Computed values

LiGe (R-3m)
functional: r2SCAN
density: 3.66 g/cm³
energy above competing phases: 83 meV/atom
cohesive energy: 2.95 eV/atom
states at Fermi level: 0.11 per eV per atom
lab value: LiGe (I41/a): density 3.75 g/cm³

BiPdTe (P-3m1)
functional: PBEsol
logarithmic mean energy of the phonons that couple: 7.2 meV
London penetration depth without defects: 45 nm
coherence length without defects: 590 nm
spread of the superconducting gap over the Fermi surface: 63 %
product of λ and the phonons' mean square energy: 60 meV²

YMgOsH6 (F-43m)
functional: r2SCAN
density: 6.18 g/cm³
energy above competing phases: 88 meV/atom
cohesive energy: 3.54 eV/atom
states at Fermi level: 0.36 per eV per atom

KLiS (P4/nmm)
functional: r2SCAN+rVV10
density: 2.04 g/cm³
energy above competing phases: -51 meV/atom
cohesive energy: 3.32 eV/atom

rhombohedral NaNbO<sub>3</sub> (R3c)
functional: HSE06
theoretical least direct gap: 4.29 eV
lab value: NaNbO3 (Pbcm): smallest direct gap 4.45 eV (295 K, spectroscopic ellipsometry)

RbF3 (Pnnm)
functional: HSE06
theoretical band gap: 4.4 eV

NaTl2GaF6 (P21)
functional: r2SCAN
energy of formation: -2.6 eV/atom

CdSiP<sub>2</sub> (Pna2<sub>1</sub>)
functional: r2SCAN
volume: 21 Å³/atom

C49 HfSi2 (Cmcm)
functional: r2SCAN
phonon-limited resistivity at 300 K: 17 μΩ cm
lab value: resistivity 60 μΩ cm (orthorhombic, 298 K)

YSnSbO<sub>6</sub> (P312)
functional: a calculation of effective masses (r2SCAN on HSE06's structure, without spin-orbit coupling)
mean hole mass: 5.76 mₑ
density-of-states mass of the electrons: 0.40 mₑ
electron mass in the lightest direction: 0.38 mₑ
electron mass in the heaviest direction: 0.47 mₑ
electrons' distance to the next band at their edge: 3.19 eV
density-of-states mass of the holes: 14.26 mₑ

MgHfH<sub>4</sub> (R-3m)
functional: PBEsol, at 300 K with vibrations
volume at 300 K with vibrations by PBEsol: 8.85 Å³ per atom

Hf<sub>4</sub>CN<sub>3</sub> (Pm-3m)
functional: r2SCAN
energy of formation: -1.7 eV/atom

La<sub>2</sub>MgSi<sub>2</sub>Te<sub>2</sub> (P-3m1)
functional: PBEsol
phonon-limited resistivity at 300 K along the best direction: 21.60 μΩ cm
ratio of the highest to the lowest resistivity by direction: 18.11
phonon-limited resistivity at 77 K by Ziman's formula: 3.75 μΩ cm
rise of the phonon-limited resistivity with temperature at 300 K: 0.395 % per K
Drude lifetime of the electrons at 300 K: 12.9 fs
plasma energy in PBEsol: 3.47 eV

ThB<sub>6</sub> (Pm-3m)
functional: r2SCAN
bulk modulus: 204 GPa

TlFe<sub>3</sub>Te<sub>3</sub> (P2<sub>1</sub>/m)
functional: r2SCAN+rVV10
density: 7.61 g/cm³
energy above competing phases: 24 meV/atom
cohesive energy: 3.64 eV/atom
states at Fermi level: 0.62 per eV per atom

BaCaTi<sub>2</sub>O<sub>6</sub> (R3)
functional: r2SCAN
electronic permittivity: 5.25
lowest optical vibration at Γ: 120 cm⁻¹
highest vibration at Γ, with the longitudinal shift: 806 cm⁻¹
mean frequency of the polar vibrations: 186 cm⁻¹

HfH (P4/nmm)
functional: r2SCAN
net moment: 0.0 μB/atom

β-Ca<sub>2</sub>SiO<sub>4</sub> (P2<sub>1</sub>/c)
functional: r2SCAN
density: 3.33 g/cm³
energy above competing phases: 14 meV/atom
cohesive energy: 6.20 eV/atom
lab value: density 3.28 g/cm³ (monoclinic (belite))

SnSbSF<sub>3</sub> (P1), gap: HSE06, wavelength: 589, thickness: 500
functional: r2SCAN with spin-orbit coupling, by independent particles and with the shift to HSE06's gap, at 589 nm
refractive index at 589 nm, if that lies below the direct gap with spin-orbit coupling: 2.17
birefringence at 589 nm, if that lies below the direct gap with spin-orbit coupling: 0.225

ZrIBr (P-6m2)
functional: r2SCAN+rVV10
net moment: 0.0 μB/atom

Sn<sub>2</sub>SeI<sub>2</sub> (P-3m1)
functional: r2SCAN+rVV10
theoretical band gap: 0.8 eV

GaAlF6 (Imma)
functional: r2SCAN
energy of formation: -3.4 eV/atom

VSiB (Cmcm)
functional: r2SCAN
volume: 10 Å³/atom

RbBaScBr<sub>6</sub> (P2<sub>1</sub>)
functional: r2SCAN+rVV10
theoretical band gap: 3.7 eV